First-principles data

| formula | symmetry | case | functional | remark | result | measured |
|---|---|---|---|---|---|---|
| orthorhombic ordered PbS$_{0.75}$Se$_{0.25}$ | Pmmm | Sb-for-Se substitution, on 1 of 4 sublattice sites | DFT (r2SCAN) | doubtful | energy of substitution 2.14 eV | - |
| monoclinic WMoS$_{3}$Se | Cm | 2D form, 2-layer-thick film | PBE0@PBE | - | computed E$_{g}$ 2.33 eV | - |
| hexagonal MgAuGa | P$\bar{6}$2m | - | WC | - | mean density of states in a window of roughly ±0.4 eV centred on E$_{F}$ 0.292 states/eV per atom | - |
| CoCu3 | Pm-3m | - | PW91 | - | computed E$_{g}$ 0.00 eV | - |
| In2Ga3N5 | R3m | neutral Ga-on-In antisite (site 1 of 2), 30-atom cell | HSE06@PBE | - | computed largest energy gap near the Fermi level 1.360 eV; computed electronic gap between occupied and empty levels 1.360 eV | In2Ga3N5 (alloy, P63mc): band gap = 2.05 eV (film, optical transmission) |
| trigonal AgAlS$_{2}$ | P3m1 | - | PBE+D3 | - | computed minimum direct band gap 1.988 eV | AgAlS2 (chalcopyrite, I-42d): band gap = 3.13 eV |
| orthorhombic SnO | Pnma | 2D form, 2-layer-thick film | hybrid DFT (HSE06) | - | ionization potential (IP) 5.73 eV | SnO (P4/nmm): ionisation energy = 4.65 eV (film, p-type, measured in air, photoelectron spectroscopy in air) |
| thenardite (Na$_{2}$SO$_{4}$) | - | (010) slab, slab thickness = 4.9 Å | HSE03 | - | computed E$_{g}$ 5.83 eV | - |
| WC-type NbN | P-6m2 | (11-20) surface, 5.8 Å film | r2SCAN+rVV10 | - | mean density of states in a window of roughly ±0.2 eV centred on E$_{F}$ 0.572 states/eV per atom | - |
| triclinic Bi$_{2}$V$_{2}$O$_{7}$Cl | P1 | long dopant–dopant distance | DFT (r2SCAN) | - | total magnetic moment per cell 2 μ_B; maximum local spin moment 0.699 μ_B | - |
| hexagonal ScHf$_{3}$ | P6$_{3}$/mmc | Y-for-Sc substitution, on 1 of 6 sublattice sites | PET-OMat-S (machine-learned potential) | - | energy of substitution 0.45 eV | - |
| orthorhombic Hf$_{2}$SiGeO$_{8}$ | Cmmm | - | DFT-PBEsol | - | ΔH$_{f}$ -2.86 eV atom⁻¹ | - |
| monoclinic ordered Sb$_{2}$Se$_{1.5}$Te$_{1.5}$ | Cm | 2D form, 1L | SevenNet-0+D3(BJ) (machine-learned potential) | - | energy of cleavage 0.48 J/m2 | - |
| NaTaO3 | R3c | (11-20) surface, 11.0 Å film | DFT-PBEsol | - | ionization potential (IP) 6.54 eV | - |
| monoclinic PtPd$_{2}$NiSi$_{4}$ | Pm | neutral Pd-on-Pt antisite (site 1 of 2), 32-atom supercell | DFT (r2SCAN) | - | mean density of states in a window of roughly ±0.4 eV centred on E$_{F}$ 0.263 states/eV per atom | - |
| Ta2WMo2 | Fmmm | (010) surface, 4.6 Å film | DFT (r2SCAN) | - | WF 4.63 eV | - |